InGaS3 (indium gallium sulfide) (space group Cmc2_1), light: 405, lifetime: 1, gap: G0W0, bands: semilocal / a photovoltaic cell's simulation (drift-diffusion, with G0W0's gap and AMSET on r2SCAN's bands) / power conversion efficiency under 405 nm laser illumination 0.00 %
CaZrMn4Si4 (calcium zirconium manganese silicide) (space group P4/mmm) / r2SCAN / average volume per atom 15.3 Å^3/atom
In2AlAsS3 (space group Cm) / HSE06 / theoretical minimum direct band gap 1.57 eV / theoretical energy gap including spin-orbit interaction 1.37 eV
CuSb2F12 (space group P-1) / r2SCAN+rVV10 (remark: the magnetic order is undecided) / maximum local magnetic moment 0.80 μ_B / μ_0M_s 0.06 T / magnetic energy difference ΔE = E_other − E_FM (lowest-energy other order) 0.0 meV per magnetic atom
Y4CoTe (yttrium cobalt telluride) (space group Pnma) / r2SCAN / net magnetization 0.00 μ_B/atom
rocksaline MgWN2 / r2SCAN / E_f -1.07 eV atom⁻¹
Sc4SbTe3 (space group I4/mmm) / r2SCAN+rVV10 / net magnetization 0.00 μ_B/atom
ordered Sr0.5Ca0.5F2 (space group I4_1/amd) / r2SCAN / shear modulus G 38 GPa / elastic modulus 99 GPa
Ra8Y4CuMo3O24 (space group I4/mmm) / r2SCAN+U+rVV10 / net magnetization 0.00 μ_B/atom
SrAlSi5O2N7 (space group P1) / r2SCAN / net magnetization 0.00 μ_B/atom
LiLa2FeO6 (lithium lanthanum iron oxide) (space group R-3) / r2SCAN+U / shear modulus G 65 GPa / elastic modulus 168 GPa
Ag2MnGeS4 (space group I-4), (101) surface / r2SCAN (remark: may be polar) / surface energy γ 0.49 J m-2
Zr2CS MAX phase, compare: mixture / LDA / LDA-calculated energy gap 0.00 eV; vs measured: band gap = 0 eV (211 MAX phase, hexagonal, metallic, no gap)
Li4SrP3 (lithium strontium phosphide) (space group P4/mmm) / r2SCAN / average volume per atom 18.0 Å^3/atom
YI2Cl (space group C2/m) / diffusion Monte Carlo on cohesion (with LDA's fixed nodes, against r2SCAN+rVV10) / DMC correction to the cohesive energy -0.03 eV atom⁻¹
Cu2InAlSeS3 (space group P1) / HSE06 with spin-orbit coupling / theoretical electronic band gap 1.87 eV
CaBeAsF (space group P4/nmm) / an optimally tuned hybrid (PBE-based) / tuned short-range exact-exchange mixing parameter 28.2 % / spread of the WF selected for tuning 2.91 Å²
BaCu5As3 (barium copper arsenide) (space group Cmcm), (112) surface / r2SCAN / surface energy γ 0.79 J m-2
GaS (gallium sulfide) (space group R-3m) / r2SCAN+rVV10 / K_0 36 GPa; vs measured: GaS (P63/mmc): bulk modulus = 37 GPa
Lu2Co2Cl (lutetium cobalt chloride) (space group P6_3/mmc) / r2SCAN (remark: the magnetic order is undecided) / maximum local magnetic moment 1.58 μ_B / μ_0M_s 0.32 T / magnitude of the spin polarization at the Fermi level 4 % / magnetic energy difference ΔE = E_other − E_FM (lowest-energy other order) 2 meV per magnetic atom
LiInSi2O6 clinopyroxene / r2SCAN+rVV10 / K_0 115 GPa
Na3PdIn3O8 (sodium palladium indium oxide) (space group C2/m), (001) surface / r2SCAN (remark: may be polar) / surface energy γ 1.59 J m-2
Cr5GeB2 (space group I4/mcm) / PBEsol / K_0 260 GPa
Na13Pb2 (space group P-1), (010) surface / r2SCAN / surface energy γ 0.27 J m-2